First-principles data

GGA-PBEsol gives MgPbSe2 in R-3m a reciprocal of the direction-averaged inverse hole effective mass of 0.248 m₀, a GH of 30.71 GPa, a Young's modulus (Voigt–Reuss–Hill average) of 78.55 GPa, a C11 of 93.69 GPa and a C12 of 36.58 GPa. GW (G₀W₀@PBE) predicts that ordered In0.5Ga0.5N in R3m has a calculated lowest direct band-gap energy E_dir of 0.827 eV. In experiments on In0.5Ga0.5N (alloy, wurtzite, P63mc), the band gap is 1.75 eV (film, 295 K, optical absorption).